Within r2SCAN, Ti$_{2}$MoNi [P4/mmm] is found to have an atomic volume of 14.6 A^3/atom.
Within PET-MAD-S 1.6 (machine-learned potential), ZnCd2S3 [Cmc21] is found to have an atomic volume of 23.2 A^3/atom.
Within PET-MAD-S 1.6 (machine-learned potential), scheelite zirconium germanate (under biaxial strain of -1.5% in the (001) plane) is found to have an atomic volume of 10.3 A^3/atom. In experiments on unstrained ZrGeO4 (I41/a), the volume is 10.41 Å³/atom (diffraction).
Within PBEsol, CePdP [P6$_{3}$/mmc] is found to have an atomic volume of 19.3 A^3/atom.